Calculations on Mn5B3 (Fmmm) with r²SCAN yield a density of states within about 0.4 eV of the Fermi energy of 0.466 states/eV per atom, a spin polarization P close to the Fermi level of 49.35 % and a largest local magnetic moment (spin contribution) of 2.020 Bohr magnetons.

With r²SCAN, we obtain for a neutral missing O atom (4-fold site) in CaPdO3 (Cmcm, No. 63) (30-atom cell) a greatest distance moved by any host atom of 0.111 Å.

Calculations on Cu3SbS4 (P-43m, No. 215) with AM05 yield a density of states within about 0.4 eV of the Fermi energy of 0.351 states/eV per atom.

With r2SCAN+D3(BJ), we obtain for a 2D sheet of HfSn4SSe9 (Cm, No. 8) (1 layer) (remark: doubtful) an electron affinity χ of 5.5 eV.

With MACE-MPA-0+D3(BJ) (machine-learned potential), we obtain for Be2GeSiP4 (I-4) a c44 of 74.57 GPa, a Voigt-Reuss-Hill Poisson ratio ν_VRH of 0.270, a polycrystalline longitudinal sound velocity of 7.514 km/s, a shear sound speed (polycrystalline) of 4.221 km/s and a Debye temperature from elastic constants of 548.6 K.

Calculations on MgY3Pd2CuAl2 (Amm2, No. 38) with r2SCAN+rVV10 yield a formation enthalpy of -0.7 eV per atom.

Calculations on a neutral Se interstitial in Ga8Te3SeS4 (P1) (32-atom cell) with rVV10 (remark: doubtful: the result may have an error that comes from the set-up or the analysis) yield a greatest distance moved by any host atom of 0.639 Å.

With r2SCAN+D3(BJ), we obtain for a 2D sheet of WV3Se8 (Cm, No. 8) (2 layers) an average nearest-neighbor distance of 2.489 Å, a thickness excluding van der Waals radii of 9.593 Å and a mean interlayer distance of 6.335 Å.

Calculations on CaH4O2Br2 (C2/m, No. 12) with WC yield a formation enthalpy of -1.5 eV per atom.

Calculations on Ir substituting for Si in Si (Ia-3) (1 in 64) with LDA yield a computed ε(lowest unoccupied) − ε(highest occupied) of 0.000 eV.

With LDA, we obtain for the (1 0 0) surface plane of Pt2Pd2Ni5 (C2/m, No. 12) (10.4 Å film) (remark: doubtful: it includes the strain energy of another functional's geometry) a surface energy γ of 2.5 J/m².

Calculations on a (010) film of Sr5Si4 (about 7 Å thick, with Ba for the outermost Sr) with GGA-PBEsol yield an average nearest-neighbor distance of 2.844 Å, a thickness excluding van der Waals radii of 5.388 Å and a shortest interatomic distance between a substituted site and the remainder of the film of 3.307 Å.

Calculations on the (11-20) surface plane of Ru2IrCo4 (R3m, No. 160) (6.5 Å film) with vdW-DF-C09 yield a density of states within about 0.2 eV of the Fermi energy of 1.379 states/eV per atom, a spin polarization P close to the Fermi level of -19.35 % and a largest local magnetic moment (spin contribution) of 1.726 Bohr magnetons.

Calculations on the neutral O self-interstitial in Y2Ni2O7 (Fd-3m, No. 227) (44-atom cell, from the pure elements) with r²SCAN yield a ΔEf of 2.0 eV.

Calculations on a neutral Y vacancy in InYAl2N4 (P3m1) (under +3% of biaxial strain in the (0001) plane (on the ordered crystal's own axes), 32-atom cell) with r2SCANh (remark: doubtful) yield a computed max. energy gap near EF of 0.725 eV, a computed ε(lowest unoccupied) − ε(highest occupied) of 0.725 eV and a net magnetic moment of the simulation cell (spin only) of 3 Bohr magnetons.

Calculations on B27 TiSi with GGA-PBEsol yield a mean atomic volume of 15 Å^3/atom.

With HISS, we obtain for NbRh2Cu (P4/mmm, No. 123) a density of states within about 0.4 eV of the Fermi energy of 0.178 states/eV per atom.

Calculations on Cu6In2SnSb (Pmm2, No. 25) with GGA-PBEsol yield a computed band gap of 0.0 eV.

With r2SCAN+rVV10, we obtain for Si substituting for In in CaYAgIn (F-43m) (1 in 8) a ΔE_sub of -0.2 eV.

With HSE12s, we obtain for a neutral missing Ge atom (site 3 of 5) in Zr4AlGe7 (C2, No. 5) (48-atom cell) a density of states within about 0.4 eV of the Fermi energy of 0.234 states/eV per atom.

Calculations on a neutral H interstitial in Ca2Rh3CuSb4 (P-4m2) (30-atom cell, from the pure elements) with MACE-MPA-0 (machine-learned potential) yield a ΔEf of -0.1 eV.

Calculations on CaTaNO2 (I4/mcm, No. 140) with GGA-PBEsol yield a formation enthalpy of -2.5 eV per atom.

With PET-OMat-S (machine-learned potential), we obtain for Mg5AgIn4 (P4/mmm, No. 123) a mean atomic volume of 22 Å^3/atom.

Calculations on the (1 0 0) surface plane of Mg2Cd3Te5 (C2, No. 5) (15.3 Å film) with PET-OMAD-S (machine-learned potential) yield a surface energy γ of 0.5 J/m².

Calculations on a neutral Cd-on-Hg antisite in Cd3HgS3Se (Amm2, No. 38) (32-atom cell, from the pure elements) with MS0 (remark: doubtful: it includes the strain energy of another functional's geometry) yield a ΔEf of -1.1 eV.

Calculations on a neutral missing vanadium atom in V6IrGa (Pm-3, No. 200) (32-atom cell, from the pure elements) with HSE06 (remark: doubtful: it includes the strain energy of another functional's geometry) yield a ΔEf of 3.2 eV.

Calculations on the (010) surface of Hf2NbWC4 (C2/m) (6.3 Å film) with r²SCAN yield a WF of 3.7 eV.

With HSE06, we obtain for the (11-20) surface of PtNi3 (R-3m) (6.5 Å film) a density of states within about 0.2 eV of the Fermi energy of 0.246 states/eV per atom, a spin polarization P close to the Fermi level of -8.09 % and a largest local magnetic moment (spin contribution) of 1.220 Bohr magnetons.

Calculations on Zr2InAl (Pmmm, No. 47) with HSE06 yield a density of states within about 0.2 eV of the Fermi energy of 0.467 states/eV per atom and a mean Fermi velocity ⟨vF⟩ of 6.216 10⁵ m/s.

With r2SCAN+SOC, we obtain for RuZn2Si (P6_3/mmc, No. 194) a formation enthalpy of -0.3 eV per atom.

With r2SCAN+D3(BJ)-ATM, we obtain for Ta substituting for In in chalcopyrite CuInS2 (I-42d) (1 in 8) a ΔE_sub of 1.0 eV.

With LDA, we obtain for the (0 1 0) surface plane of MgZn4O5 (Immm, No. 71) (4.3 Å film) an electron affinity χ of 4.1 eV. In the lab, Zn0.8Mg0.2O (P63mc) shows an electron affinity of 3.7 eV (film, UPS and UV-vis Tauc gap).